Calculated properties

PET-MAD-S 1.6 (machine-learned potential) predicts that TiTaC2 (R3m) (-2% biaxial strain in the (0001) plane) has a strain energy of 11.74 meV/atom and an average in-plane stress (tensile positive) of -7.154 GPa. DFT (r2SCAN) predicts that hexagonal AgAuBa2Bi2 (#187) (remark: without LO-TO splitting) has a highest optical phonon frequency at Γ of 125 cm^-1. DFT-PBEsol predicts that trigonal Cu2GaO4Sc (#164) (on the lattice of Cu2GaAlO4) has a lowest zone-center optical phonon frequency (negative if imaginary) of 21.39 cm^-1 and an average electronic part of the relative permittivity of 6.545. As measured, ZnS (P63mc) has a volume of 19.78 Å³/atom (16-layer polytype, diffraction). DFT (r2SCAN) gives hexagonal zinc sulfide (ZnS) (#186) (started as P63mc (form 1)) a V/N of 19.6 Å³/atom. DFT (r2SCAN) gives rhombohedral AlInSe3 (#148) a density ρ of 5.450 g/cc, an average nearest-neighbor distance of 2.572 Å, an a-axis lattice constant of 6.648 Å, a c lattice constant of 18.09 Å and a mean bond length between the Se site and its 3 nearest neighbours of 2.599 Å. In experiments on MoN (Fm-3m), the band gap is 0 eV (B1, a metal, no gap). BLYP gives B1-MoN (Fm-3m) a theoretical energy band gap of 0.00 eV. SevenNet-l3i5 (machine-learned potential) gives hexagonal NiRu2 (#194) a single-crystal elastic constant C44 of 64.77 GPa, a Voigt-Reuss-Hill Poisson ratio ν_VRH of 0.341, an isotropic aggregate VP of 5.568 km s⁻¹, a polycrystalline transverse sound velocity of 2.735 km s⁻¹ and a Debye temperature ΘD from the average sound velocity of 385.4 K. PET-MAD-S 1.6+D3(BJ) (machine-learned potential) gives orthorhombic ordered Hf0.5Zr0.25Ti0.25O2 (#21) a V/N of 13.4 Å³/atom.